Calculated properties

With r2SCAN+rVV10, we obtain for BaRu2O6 [P-31m] a maximum local moment m_max of 1.38 μ_B and a saturation magnetization of 0.00 T.
Calculations on LaYSi4 [I-4m2] with r2SCAN meta-GGA yield an average volume per atom of 21 Å^3/atom.
With r2SCAN+rVV10, we obtain for Cu2ThSe3 [Cmc21] a mass density of 7.98 g/cm³, an E_hull (compound itself excluded from the hull) of 48 meV atom⁻¹ and a cohesive energy (E_coh) of 4.85 eV atom⁻¹.
Calculations on Mn2VO4 [I41/amd] with r2SCAN+U yield a maximum local moment m_max of 4.17 μ_B, a saturation magnetization of 0.00 T and an E(lowest non-FM order) − E(FM) of -19 meV per magnetic atom.
Calculations on LiIn2AsSe2 [I-4m2] with HSE06 hybrid DFT yield a computed electronic band gap of 1.5 eV.
With r2SCAN meta-GGA, we obtain for SrB2O3F2 [P31m] a mass density of 4.12 g/cm³, an E_hull (compound itself excluded from the hull) of 16 meV atom⁻¹ and a cohesive energy (E_coh) of 6.24 eV atom⁻¹.
Calculations on Na2TlIn3 [R-3m] with r2SCAN meta-GGA yield a mass density of 5.86 g/cm³, a cohesive energy (E_coh) of 2.03 eV atom⁻¹ and a D(EF) of 0.42 per eV per atom.
Calculations on BiCdO2Br [Cmcm] with G0W0 with spin-orbit coupling yield a computed electronic band gap of 3.1 eV. When BiCdO2Br (alloy, I4/mmm) is measured, the band gap is 2.76 eV (nanostructure, diffuse reflectance).